First-principles data

r2SCAN run on MnCo4Pt [P2/m] finished: volume = 12.3 A^3/atom
r²SCAN+D3(BJ) run on SrHgGeSe4 [Ama2], external pressure of 3 GPa finished: volume = 25.9 A^3/atom; vs experiment: SrHgGeSe4 (Ama2) at ambient pressure: volume 27.61 Å³/atom (293 K, diffraction)
SevenNet-0 (machine-learned potential) run on FeIr8 [I4/mmm], +3% biaxial strain in the (001) plane finished: volume = 14.3 A^3/atom
r²SCAN+rVV10 run on H8Mn3P2O12 [P21/c] (remark: not the ground state) finished: volume = 9.1 A^3/atom